Calculated properties

* tetragonal RhPd2In3 (space group P4/mmm): PBEsol phonon-limited resistivity at 300 K 15.5 μΩ cm
* tetragonal LaLuScAu3 (space group I4/mmm): vdW-DF-C09 density of states within about 0.4 eV of the Fermi level 0.796 states/eV per atom
* t-HfO2, strained +5.4% in shear between [001] and [110]: M06-2X theoretical band gap 9.38 eV; vs observed: unstrained HfO2 (monoclinic, P21/c): band gap 5.54 eV (single crystal, optical measurement quoted from earlier work)
* rhombohedral Ge7Si9 (space group R3m): r²SCAN volume 21.2 Å³/atom
* orthorhombic Mg3Hf3NiPd5 (space group Cmm2): SevenNet-l3i5 (machine-learned potential) shear modulus (Hill average) 21.03 GPa, Young's modulus (Hill average) 58.14 GPa, highest zone-centre vibration of the computed cell 214.2 cm⁻¹, energy of mixing from MgHfPd2 and MgHfNi2 in the P4/mmm structure -11.49 meV/atom, Poisson's ratio (Hill average) 0.382, longitudinal speed of sound in a polycrystal 3.438 km/s
* TaCdAg (space group P4/nmm): PBEsol volume 17.8 Å³/atom
* NaIn3P2Se2 (space group P-4m2): HSE06 theoretical smallest direct gap 1.605 eV
* orthorhombic In2Se (space group Cmcm): r²SCAN energy of formation -0.40 eV/atom